Computed values

1. CrTaTe4 [P2/m], no spin: r2SCAN+rVV10 (remark: doubtful: it includes the strain energy of another functional's geometry) energy relative to the ferromagnetic start 1449 meV per Cr atom
2. NaCl-type CsBr: GGA-PBE volume 50.2 Å³/atom
3. In4Al2B2Sb3As5 [Amm2]: r²SCAN longest distance from Al to its first shell of neighbours 2.619 Å
4. aluminum antimonide (AlSb) [F-43m]: GGA-PBE volume 30.1 Å³/atom [experimental value: volume 28.86 Å³/atom (diffraction)]
5. lead tin phosphide (PbSnP2) [R3m], biaxially strained by +4.5% in the (0001) plane: r2SCAN+D3(BJ) theoretical band gap 0.24 eV
6. cesium platinum selenide (CsPt2Se3) [R-3m]: LAK volume 29.8 Å³/atom
7. TaCo2Ni intermetallic [Pmm2]: GGA-PBE formation energy -0.09 eV/atom
8. sodium gadolinium zinc antimonide (Na3Gd3ZnSb4) [Cmc2_1]: PBE+U volume 28.6 Å³/atom